First-principles data

Within LDA, trigonal KPtO<sub>6</sub>I (P312, No. 149) is found to have an elastic-constant Debye temperature T<sub>D</sub> of 308.4 K. Experimentally, SiC (α, P63mc) has a band gap of 3.03 eV. Within HISS, orthorhombic SiC (Pmm2, No. 25) is found to have a calculated band-gap energy of 1.8 eV. SrCaMnSeO6 (I-4) was studied in PBEsol (remark: not the ground state), where its Γ-point frequency of the computational cell's topmost phonon branch equals 632.5 1/cm and its max. atomic spin moment m<sub>s</sub> equals 2.547 μ_B. Within LC-ωPBE, cubic MgSnF<sub>6</sub> (magnesium tin fluoride) (Fm-3m, No. 225) (external pressure of 4 GPa) is found to have a calculated direct band gap of 13.78 eV. cubic Hf<sub>4</sub>N (hafnium nitride) (Pm-3m, No. 221) was studied in MS-PBEl, where its enthalpy of formation equals -0.7 eV atom⁻¹. In the lab, unstrained SnSe2 (P-3m1) shows a thermal conductivity of 0.9 W/(m K) (single crystal, along c, 300 K, laser flash). Within r2SCAN+D3(BJ), 1T-SnSe<sub>2</sub> (P-3m1, No. 164) ([11-20] axis strained uniaxially by +1.5%) (remark: doubtful) is found to have a c-axis component of the lattice thermal conductivity tensor at 300 K of 1.487 W m-1 K-1. Within HSE06, tetragonal ZrGeSb (P4/nmm, No. 129) ([001] axis strained uniaxially by -1%) is found to have a calculated band-gap energy of 0.0 eV. tetragonal V-Ni-Ga compound VNi<sub>2</sub>Ga<sub>3</sub> (P4/mmm, No. 123) was studied in r2SCAN, where its unit cell dimension a equals 2.722 Å, its length of lattice vector c equals 10.15 Å, its mass density equals 8.337 g/cc, its nearest-neighbor distance averaged over all atoms equals 2.530 Å and its average bond length from Ga to its 13 closest atoms equals 2.661 Å. Ba2Al7Si (P-4m2) was studied in HSE06, where its mean atomic volume equals 23 Å³/atom. Within HSE06, cubic Hf-In compound Hf<sub>3</sub>In (Pm-3n, No. 223) is found to have a DOS within ~0.2 eV of E<sub>F</sub> of 0.590 states/eV per atom. orthorhombic CsHg<sub>2</sub>GaSe<sub>4</sub> (cesium mercury gallium selenide) (I222, No. 23) was studied in PBEsol (remark: without LO-TO splitting), where its highest-frequency Γ mode without LO–TO splitting equals 243 1/cm. Within PBE0, rhombohedral Ga<sub>2</sub>Al<sub>2</sub>P<sub>3</sub>As (R3m, No. 160) is found to have a calculated direct band gap of 2.988 eV. cubic Mg<sub>3</sub>HgS<sub>4</sub> (magnesium mercury sulfide) (P-43m, No. 215) (external pressure of 3 GPa) was studied in GW (G0W0 from PBE), where its calculated direct band gap equals 3.389 eV. Within r2SCAN, BaCa8P6 (R-3) is found to have a bulk modulus B of 43 GPa. Within r2SCAN, hexagonal YAgGe (yttrium silver germanide) (P6<sub>3</sub>mc, No. 186) (remark: without LO-TO splitting) is found to have a highest-frequency Γ mode without LO–TO splitting of 199 1/cm. rhombohedral TlScF<sub>6</sub> (thallium scandium fluoride) (R-3, No. 148) was studied in HISS, where its lowest q = 0 optical phonon frequency ν<sub>opt</sub> (minus sign if imaginary) equals 29.89 1/cm. trigonal ZrMo<sub>3</sub>CN<sub>3</sub> (P3m1, No. 156) (keeping the TiMo<sub>3</sub>CN<sub>3</sub> lattice) was studied in r2SCAN, where its DOS within ~0.2 eV of E<sub>F</sub> equals 0.357 states/eV per atom. Within PBEsol, Ag2Li2SrP2 (R-3m) is found to have a lowest q = 0 optical phonon frequency ν<sub>opt</sub> (minus sign if imaginary) of 52.85 1/cm. Pb7Si (R3m) was studied in r2SCAN, where its mass density equals 7.886 g/cc, its nearest-neighbor distance averaged over all atoms equals 2.886 Å, its unit cell dimension a equals 4.782 Å, its length of lattice vector c equals 47.16 Å and its mean distance d<sub>avg</sub> of the 4 nearest atoms from the Pb site equals 2.958 Å. Within SevenNet-l3i5 (machine-learned potential), AgMn2GaTe4 (I-42m) is found to have a bulk modulus B of 41 GPa. Within HSE06, ZnIn2PbCl6 (R3) is found to have a mean atomic volume of 29 Å³/atom. Ta2GaC MAX phase (P63/mmc) (+2.4% biaxial strain in the (0001) plane, other dimensions held) was studied in SevenNet-l3i5 (machine-learned potential), where its lowest q = 0 optical phonon frequency ν<sub>opt</sub> (minus sign if imaginary) equals 47.27 1/cm. Within PBEsol, tetragonal Ca-Zn compound Ca<sub>4</sub>Zn (I4/m, No. 87) is found to have a bulk modulus B of 22 GPa. Within MEAM (force field), MoPt2-type VNi<sub>2</sub> ([001] axis strained uniaxially by +3%) is found to have a lowest q = 0 optical phonon frequency ν<sub>opt</sub> (minus sign if imaginary) of 213.3 1/cm. trigonal Al<sub>3</sub>NP<sub>2</sub> (P3m1, No. 156) (external pressure of 5 GPa) was studied in PBEsol (remark: doubtful: the gap is so narrow that the bands may be crossed or inverted), where its calculated direct band gap equals 0.052 eV. As measured, ScBr3 (R-3) has a formation enthalpy of -743.1 kJ/mol (298 K). Within r2SCAN+D3(BJ), rhombohedral ScBr<sub>3</sub> (scandium bromide) (R-3, No. 148) is found to have an enthalpy of formation of -2.2 eV atom⁻¹. Experimentally, unstrained Ba5P4 (Pnma) has a volume of 32.10 Å³/atom (diffraction). orthorhombic Ba<sub>5</sub>P<sub>4</sub> (barium phosphide) (Cmce, No. 64) (ε<sub>biax</sub> = +3% in the (001) plane) was studied in CHGNet 0.3.0+D3(BJ) (machine-learned potential), where its mean atomic volume equals 33 Å³/atom. Within SevenNet-0 (machine-learned potential), tetragonal Y-Sc-Ag compound YSc<sub>3</sub>Ag<sub>4</sub> (P4/mmm, No. 123) is found to have an arithmetic mean of the Voigt and Reuss shear moduli of 12.95 GPa, a Young's modulus E in the Hill approximation of 36.58 GPa, a C11 of 93.47 GPa, a C12 of 51.72 GPa, a C13 of 63.61 GPa and a C33 of 77.35 GPa. Within PBEsol, tetragonal Hg<sub>2</sub>SSe (I-42d, No. 122) is found to have an arithmetic mean of the Voigt and Reuss shear moduli of 15.02 GPa, a Young's modulus E in the Hill approximation of 41.35 GPa, a C11 of 66.34 GPa, a C12 of 50.37 GPa, a C13 of 50.48 GPa and a C33 of 66.10 GPa. Within PET-MAD-S 1.6 (machine-learned potential), ε-FeSi (P2<sub>1</sub>3, No. 198) (ε<sub>biax</sub> = +1% in the (001) plane) is found to have a mean atomic volume of 11 Å³/atom. Within r2SCAN+rVV10, orthorhombic SrLaAuSTe<sub>2</sub> (Cmcm, No. 63) (ε<sub>biax</sub> = +0.8% in the (001) plane) is found to have a calculated band-gap energy of 1.0 eV. Within PBEsol, Cd2PtO4 (Pbam) (on the lattice of Ca2PtO4) (remark: without LO-TO splitting) is found to have a highest-frequency Γ mode without LO–TO splitting of 584 1/cm.